r2SCAN run on (0001) Sc4NiPt2Zn surface in R-3m, half a layer of Zn termination above Sc finished: tensile surface stress averaged over directions = 2.1 N/m
r2SCAN run on C, K interstitial migration, diamond-cubic, 1+ charge state finished: migration barrier (in all three dimensions) = 2.43 eV
r²SCAN with HSE06 band edges run on SiC in P3m1, point defect Al_Si, site 1b at 1/3 2/3 0.2 (remark: further charges may be stable) finished: transition level above valence band (0/-1) = 0.32 eV, transition level below conduction band (0/-1) = 2.31 eV [observed: SiC (4H, P63mc): defect level above the valence band = 201.3 meV (for Al, acceptor, cubic Si site, relies on gap of 3287 meV); SiC (phase not stated): defect level above the valence band = 0.27 eV (for Al, acceptor, thermal activation energy at low concentration)]
HSE06 run on (010) Ba12FeSi3S20 surface in Pm, 2 Ba termination above S, from the bulk band edges finished: ionization potential = 3.9 eV
r²SCAN with HSE06 band edges run on Mg2HgS3 in Fdd2, point defect Mg_Hg, in the growth that favours it most finished: formation energy with Fermi level at valence band top (charge +2) = -0.09 eV, formation energy with Fermi level at valence band top (charge +1) = -0.14 eV, formation energy with Fermi level at valence band top (charge 0) = -0.04 eV
r²SCAN with HSE06 band edges run on ZnInGaO4 in R3m, point defect Sc_Zn (remark: further charges may be stable) finished: transition level below conduction band (+1/0) = 0.03 eV
r²SCAN with HSE06 band edges run on rock-salt ScN, point defect P_N, in the growth that favours it most finished: formation energy with Fermi level at valence band top (charge 0) = 2.87 eV
r²SCAN+rVV10 run on (100) Ba4In2Te2S5 surface in P4/mbm, Te termination above BaS2, from the bulk band edges finished: ionization potential = 5.1 eV
r2SCAN run on CdGe0.75Si0.25P2 in I-42d, randomly substituted solid solution finished: formation energy = -0.2 eV/atom
HSE06 run on K3Ag3As2 in R-3m, As vacancy finished: transition level above valence band (+1/0) = 1.52 eV, transition level below conduction band (+1/0) = 0.11 eV
r2SCAN run on GdCuGe in P63/mmc, (0001) surface, ending in CuGe over Gd and, on the other side, ending in Gd over CuGe finished: mean surface energy = 1.65 J/m², mean tensile surface stress averaged over directions = 1.5 N/m
r2SCAN run on (10-10) LiSmGe surface in P-62m, LiSmGe termination above Li and, on the other side, Li termination above Ge finished: mean surface energy = 1.25 J/m², mean tensile surface stress averaged over directions = -0.5 N/m
r²SCAN with HSE06 band edges run on Ca3Ge2P4 in P21/c, Si on P's site, site 4e at 0.49 0.2 0.77, in the growth that favours it most finished: formation energy with Fermi level in mid gap = 1.66 eV
r²SCAN with HSE06 band edges run on rutile GeO2 in P4_2/mnm, point defect Al_Ge (remark: further charges may be stable) finished: emission width at 300 K (electron capture at charge 0) = 0.67 eV
DD-RSH-CAM run on Rb2Se2 in P-62m, Sb on Se's site, site 4h at 1/3 2/3 0.2 finished: transition level above valence band (+1/0) = 1.68 eV, transition level below conduction band (+1/0) = 1.55 eV, transition level above valence band (0/-1) = 2.46 eV, transition level below conduction band (0/-1) = 0.77 eV
r2SCAN run on NiZn4 in I4/m, (110) surface, ending in Zn over Zn and Ni finished: work function = 3.8 eV
r2SCAN run on FeTa3S6 in P6322, (10-10) surface, ending in half a plane of Ta2S4 over FeTa2S4 finished: moment within spheres of topmost atoms (Fe) = 2.94 μB
r²SCAN with HSE06 band edges run on Hf7ZrO16 in P-1 (remark: only lower bounds) finished: p type limit above valence band = 0.92 eV, n type limit below conduction band = 0.00 eV
r2SCAN run on SrTiO3 in P4mm, (100) surface, ending in SrO over TiO2, from the bulk band edges finished: ionization potential = 3.7 eV [observed: SrTiO3 (cubic perovskite, Pm-3m): ionisation energy = 7.5 eV ((001) face, photoelectron spectroscopy)]
r²SCAN+rVV10 with HSE06 band edges run on WMoSe2S2 in P-6m2, point defect N_Se, in the growth that favours it most finished: formation energy with Fermi level at valence band top (charge 0) = 1.42 eV, formation energy with Fermi level at valence band top (charge -1) = 1.85 eV
r²SCAN with HSE06 band edges run on InO in I4/mmm, point defect v_O (remark: further charges may be stable) finished: emission width at 300 K (hole capture at charge 0) = 0.42 eV
r²SCAN with HSE06 band edges run on clinopyroxene ZnSiO3 in C2/c, point defect Li_Zn, site 4e at 0 0.77 0.25, in the growth that favours it most (remark: further charges may be stable) finished: formation energy with Fermi level at valence band top (charge 0) = 1.48 eV, formation energy with Fermi level at valence band top (charge -1) = 3.03 eV
r2SCAN run on CoRhMnAl in Fm-3m, randomly substituted solid solution finished: volume = 13 Å³/atom
r²SCAN with HSE06 band edges run on Mg2ZnSeS2 in Cmc2_1, point defect H_i, in the growth that favours it most finished: formation energy with Fermi level at valence band top (charge +1) = 0.03 eV, formation energy with Fermi level at valence band top (charge 0) = 2.87 eV, formation energy with Fermi level at valence band top (charge -1) = 4.42 eV